wurtzite cadmium oxide (P6_3mc, hexagonal) by MACE-MPA-0 (machine-learned potential) => shear modulus (Hill average) 18.30 GPa, Young's modulus (Hill average) 51.45 GPa, energy relative to the rocksalt structure 12.02 meV/atom, Poisson's ratio (Hill average) 0.406, longitudinal speed of sound in a polycrystal 4.299 km/s, transverse speed of sound in a polycrystal 1.710 km/s
B4PAs2Sb (Pmm2, orthorhombic) by GFN1-xTB (tight binding) => shear modulus (Hill average) 116.9 GPa, Young's modulus (Hill average) 278.2 GPa, Poisson's ratio (Hill average) 0.190, Vickers hardness (empirical estimate) 17.65 GPa, longitudinal speed of sound in a polycrystal 7.582 km/s, transverse speed of sound in a polycrystal 4.689 km/s
wurtzite gallium phosphide by r2SCAN => shear modulus (Hill average) 58.25 GPa, Young's modulus (Hill average) 143.2 GPa, elastic constant C11 173.6 GPa, elastic constant C12 54.30 GPa, elastic constant C13 35.44 GPa [lab value: GaP (F-43m): shear modulus = 56.5 GPa, Young's modulus = 140 GPa]
Ga3As2Sb (P3m1, trigonal) by PBEsol (remark: doubtful: the k-mesh, or the interpolation on it, may be too coarse) => shear modulus (Hill average) 31.87 GPa, Young's modulus (Hill average) 81.55 GPa, elastic constant C11 104.5 GPa, elastic constant C12 48.43 GPa, Poisson's ratio (Hill average) 0.279, Vickers hardness (empirical estimate) 4.812 GPa
intermetallic TaWRu2 (Pmmm, orthorhombic) by MACE-MPA-0 (machine-learned potential) => shear modulus (Hill average) 75.50 GPa, Young's modulus (Hill average) 205.2 GPa, Poisson's ratio (Hill average) 0.359, longitudinal speed of sound in a polycrystal 4.764 km/s, transverse speed of sound in a polycrystal 2.235 km/s, elastic Debye temperature 299.9 K
cubic CsSnCl3 (Pm-3m) by PBEsol+D3(BJ) => shear modulus (Hill average) 11.12 GPa, Young's modulus (Hill average) 29.51 GPa, elastic constant C11 66.30 GPa, elastic constant C12 9.29 GPa, elastic constant C44 5.20 GPa
TiHfCo2Si2 (P21/m) by PET-OMat-S (machine-learned potential) => shear modulus (Hill average) 93.94 GPa, Young's modulus (Hill average) 238.9 GPa
beta-tin nitride by MACE-MPA-0 (machine-learned potential) => shear modulus (Hill average) 36.56 GPa, Young's modulus (Hill average) 100.2 GPa, elastic constant C11 178.1 GPa, elastic constant C12 103.4 GPa, elastic constant C13 93.08 GPa, elastic constant C33 223.7 GPa [lab value: Sn3N4 (γ, spinel, Fd-3m): shear modulus = 64 GPa (nanoindentation)]
silver bismuth antimonide (Ag4Bi3Sb) (P-6m2, hexagonal) by MACE-MPA-0 (machine-learned potential) => shear modulus (Hill average) 10.75 GPa, Young's modulus (Hill average) 30.17 GPa, elastic constant C11 61.06 GPa, elastic constant C12 53.69 GPa, elastic constant C13 40.03 GPa, elastic constant C33 80.79 GPa
FeSi-type ruthenium monosilicide by LDA => shear modulus (Hill average) 115.7 GPa, Young's modulus (Hill average) 298.3 GPa, elastic constant C11 343.6 GPa, elastic constant C12 182.7 GPa, elastic constant C44 147.6 GPa
Pb3CaSe2S2 (P4/mmm, tetragonal) by PBEsol => shear modulus (Hill average) 30.88 GPa, Young's modulus (Hill average) 78.42 GPa, elastic constant C11 138.3 GPa, elastic constant C12 16.03 GPa, elastic constant C13 15.76 GPa, elastic constant C33 139.0 GPa
intermetallic TiTa2Nb2Ru5 (P4/mmm, tetragonal) by PET-MAD-S 1.6 (machine-learned potential) => shear modulus (Hill average) 50.91 GPa, Young's modulus (Hill average) 139.6 GPa, elastic constant C11 238.3 GPa, elastic constant C12 147.4 GPa, elastic constant C13 160.5 GPa, elastic constant C33 209.2 GPa
zirconium niobium silicide (ZrNbSi2) (Pmmm, orthorhombic) by PET-OMat-S (machine-learned potential) => shear modulus (Hill average) 54.09 GPa, Young's modulus (Hill average) 143.3 GPa, Poisson's ratio (Hill average) 0.325, longitudinal speed of sound in a polycrystal 5.976 km/s, transverse speed of sound in a polycrystal 3.042 km/s, elastic Debye temperature 394.2 K
intermetallic Co6PtPd (P4/mmm, tetragonal) by EAM (force field) => shear modulus (Hill average) 57.38 GPa, Young's modulus (Hill average) 156.1 GPa, elastic constant C11 224.9 GPa, elastic constant C12 167.1 GPa, elastic constant C13 166.5 GPa, elastic constant C33 225.9 GPa
lead zirconium tin oxide (Pb2ZrSnO6) (Cm, monoclinic) by PBE => shear modulus (Hill average) 57.33 GPa, Young's modulus (Hill average) 147.6 GPa, Poisson's ratio (Hill average) 0.287, longitudinal speed of sound in a polycrystal 4.866 km/s, transverse speed of sound in a polycrystal 2.657 km/s
Pb3BPO3 (P6_3/mmc, hexagonal) by SevenNet-0 (machine-learned potential) => shear modulus (Hill average) 20.55 GPa, Young's modulus (Hill average) 55.28 GPa, elastic constant C11 111.2 GPa, elastic constant C12 66.54 GPa, elastic constant C13 34.13 GPa, elastic constant C33 71.55 GPa
bromargyrite (silver bromide) by PET-OMat-S (machine-learned potential) => shear modulus (Hill average) 9.09 GPa, Young's modulus (Hill average) 25.29 GPa, elastic constant C11 51.60 GPa, elastic constant C12 32.08 GPa, elastic constant C44 8.67 GPa, Poisson's ratio (Hill average) 0.391 [lab value: shear modulus = 9 GPa (rocksalt), Young's modulus = 25.3 GPa, C11 = 56.1 GPa (300 K), C12 = 32.7 GPa (NaCl type, single crystal, 300 K, adiabatic), C44 = 7.3 GPa (single crystal, 298 K), Poisson's ratio = 0.399]
GaNbC2 (R3m) by MACE-MPA-0 (machine-learned potential) => shear modulus (Hill average) 35.33 GPa, Young's modulus (Hill average) 94.99 GPa, elastic constant C11 184.6 GPa, elastic constant C12 92.17 GPa, elastic constant C13 75.89 GPa, elastic constant C33 106.0 GPa
Na2BiSbO6 (R3) by MACE-MPA-0 (machine-learned potential) => shear modulus (Hill average) 55.64 GPa, Young's modulus (Hill average) 142.8 GPa, elastic constant C11 193.8 GPa, elastic constant C12 70.71 GPa, elastic constant C13 76.83 GPa, elastic constant C33 154.4 GPa
intermetallic RuNiCuAl3 (Amm2, orthorhombic) by PET-OMat-S (machine-learned potential) => shear modulus (Hill average) 42.56 GPa, Young's modulus (Hill average) 117.1 GPa, Poisson's ratio (Hill average) 0.376, longitudinal speed of sound in a polycrystal 5.733 km/s, transverse speed of sound in a polycrystal 2.558 km/s, elastic Debye temperature 365.9 K
ordered AlP0.5As0.5 (R3m, rhombohedral) by GFN1-xTB (tight binding) => shear modulus (Hill average) 33.57 GPa, Young's modulus (Hill average) 86.61 GPa, energy relative to the P3m1 structure -13.48 meV/atom
vanadium monoboride (Fm-3m, cubic) by SevenNet-0 (machine-learned potential) => shear modulus (Hill average) 107.2 GPa, Young's modulus (Hill average) 281.0 GPa, elastic constant C11 659.1 GPa, elastic constant C12 41.33 GPa, elastic constant C44 42.72 GPa, Poisson's ratio (Hill average) 0.311
gallium aluminum arsenide (Ga2AlAs3) (Cm, monoclinic) by MACE-MPA-0 (machine-learned potential) => shear modulus (Hill average) 32.59 GPa, Young's modulus (Hill average) 84.95 GPa, Poisson's ratio (Hill average) 0.303, Vickers hardness (empirical estimate) 4.921 GPa, longitudinal speed of sound in a polycrystal 5.022 km/s, transverse speed of sound in a polycrystal 2.668 km/s
In5NP3As (Imm2) by PBEsol => shear modulus (Hill average) 31.47 GPa, Young's modulus (Hill average) 82.47 GPa, Poisson's ratio (Hill average) 0.310, Vickers hardness (empirical estimate) 4.751 GPa, longitudinal speed of sound in a polycrystal 4.635 km/s, transverse speed of sound in a polycrystal 2.430 km/s
lithium manganese indium antimonide (LiMn6In3Sb3) (P-6m2, hexagonal) by SevenNet-0 (machine-learned potential) => shear modulus (Hill average) 22.68 GPa, Young's modulus (Hill average) 60.86 GPa, elastic constant C11 88.75 GPa, elastic constant C12 67.38 GPa, elastic constant C13 31.31 GPa, elastic constant C33 139.6 GPa
Sn4S2SeTe (Cmmm, orthorhombic) by PET-OMAD-S (machine-learned potential) => shear modulus (Hill average) 22.72 GPa, Young's modulus (Hill average) 59.37 GPa
TaAs (I41md) by PBE => shear modulus (Hill average) 89.67 GPa, Young's modulus (Hill average) 230.0 GPa, elastic constant C11 283.2 GPa, elastic constant C12 154.8 GPa, elastic constant C13 122.2 GPa, elastic constant C33 236.3 GPa
intermetallic Mn2CoPtNi12 (I4/mmm, tetragonal) by PET-OMat-S (machine-learned potential) => shear modulus (Hill average) 88.04 GPa, Young's modulus (Hill average) 228.1 GPa, elastic constant C11 333.6 GPa, elastic constant C12 78.87 GPa, elastic constant C13 149.6 GPa, elastic constant C33 249.8 GPa
silicon by SevenNet-0 (machine-learned potential) => shear modulus (Hill average) 51.13 GPa, Young's modulus (Hill average) 130.7 GPa, elastic constant C11 154.7 GPa, elastic constant C12 69.78 GPa, elastic constant C44 57.90 GPa, Poisson's ratio (Hill average) 0.278 [lab value: shear modulus = 66.2 GPa, Young's modulus = 163 GPa (single crystal, listed for {111} crack plane), C11 = 166 GPa (cubic, single crystal, 298 K), C12 = 63.9 GPa (diamond, 300 K), C44 = 80 GPa (cubic), Poisson's ratio = 0.28 (cubic)]
intermetallic Fe4CoNi (Pm, monoclinic) by MEAM (force field) => shear modulus (Hill average) 67.71 GPa, Young's modulus (Hill average) 181.3 GPa
Mg2TiGeO6 (R3) by rigid-ion Morse (force field) => shear modulus (Hill average) 84.61 GPa, Young's modulus (Hill average) 218.7 GPa, elastic constant C11 349.6 GPa, elastic constant C12 136.4 GPa, elastic constant C13 85.54 GPa, elastic constant C33 284.2 GPa
aluminum nitride (Fm-3m, cubic) by MACE-MPA-0 (machine-learned potential) => shear modulus (Hill average) 222.4 GPa, Young's modulus (Hill average) 514.1 GPa, elastic constant C11 445.2 GPa, elastic constant C12 150.5 GPa, elastic constant C44 293.2 GPa [lab value: AlN (P63mc): shear modulus = 131 GPa (ceramic, average over several tests, plate impact tests), Young's modulus = 345 GPa (bulk value)]